Formula; Space group; Case; Method; Remark; ΔEf [eV per atom]; experiment
HfZrTiSe6; P3m1; -; MACE-MPA-0 (machine-learned potential); -; -1.0; -
BiAsSTe2; R3m; -; PBE+D3(BJ); -; -0.1; -
orthorhombic Fe2AgCo; Cmmm; -; GGA-PBE; doubtful: it includes the strain energy of another functional's geometry; 0.3; -
orthorhombic WAl3N2; Imm2; -; r²SCAN; doubtful; -0.3; -
monoclinic ordered SnS0.75Se1.25; Cm; -; PBEsol+D3(BJ); doubtful: it includes the strain energy of another functional's geometry; -0.5; -
rhombohedral CaLa2TiO6; R-3; -; MACE-MPA-0 (machine-learned potential); -; -3.4; -
monoclinic HfSi2CGe2; Cm; -; GGA-PBE; -; 0.2; -
trigonal SnSi5C6; P31m; -; GGA-PBEsol; -; -0.1; -
rhombohedral ordered Ta0.5Nb0.5P; R-3m; -; GGA-PBE; -; -0.5; -
rhombohedral Pb2Hg2S3Se; R3m; -; GGA-PBE; -; -0.2; -
orthorhombic Lu3Pt2PdBi3; Imm2; -; GGA-PBEsol; -; -1.0; -
trigonal Nb3VC2N2; P3m1; -; r²SCAN; doubtful: it includes the strain energy of another functional's geometry; -0.8; -
tetragonal BaPd2P2; I4/mmm; initial space group I4/mmm; MACE-MPA-0 (machine-learned potential); -; -0.8; -
Ti4S5Se3; P3m1; P3m1 order with 30% unlike pairs; rev-vdW-DF2; doubtful: it includes the strain energy of another functional's geometry; -1.2; -
β-NaBH4; P42/nmc; -; GGA-PBEsol; -; -0.3; NaBH4 (Fm-3m): formation enthalpy -189 kJ/mol, or -0.326 eV/atom (298.15 K, quoted from the HSC 5.1 thermochemical database)
Pt8In2Te; P4/mmm; -; MACE-MPA-0 (machine-learned potential); -; -0.3; -
rhombohedral Li2Co3F8; R-3m; -; rev-vdW-DF2; -; -2.1; -
WNb3C2N2; Pm; -; GGA-PBEsol; -; -0.8; -
orthorhombic BaSrZr2O6; Pmm2; -; revTPSS; doubtful: it includes the strain energy of another functional's geometry; -3.3; -
B20 RuGe; P213; -; SevenNet-l3i5 (machine-learned potential); -; -0.3; -
monoclinic ordered Sn0.25Ge0.125Si0.625; Cm; -; GGA-PBEsol; -; 0.1; -
Li2Cr3OsO8; R3m; -; PBE+U; -; -2.2; -
Al2PAs; Ima2; -; PET-OMAD-S (machine-learned potential); -; -0.5; -
trigonal LiNbS2; P3m1; -; GGA-PBEsol; -; -1.2; -
Sc2O2Se; I4/mmm; -; GGA-PBEsol; -; -3.0; -
monoclinic Ta2S5; C2/m; -; GGA-PBEsol; -; -0.7; -
tetragonal Ti2WMoAl12; I4/mmm; -; PET-MAD-S 1.6 (machine-learned potential); -; -0.4; -
trigonal Cd6S5Se; P3m1; -; GGA-PBE; -; -0.7; -
trigonal Sr3Nb2HfO9; P-3m1; -; SevenNet-l3i5 (machine-learned potential); -; -2.9; -
hexagonal MoRu2Co; P-6m2; -; LAK; doubtful: it includes the strain energy of another functional's geometry; 0.2; -
GaAl2NSb2; P3m1; -; PET-MAD-S 1.6 (machine-learned potential); -; 0.0; -
monoclinic Ho2Fe14Ga3C2; C2/m; -; GGA-PBE; -; -0.2; -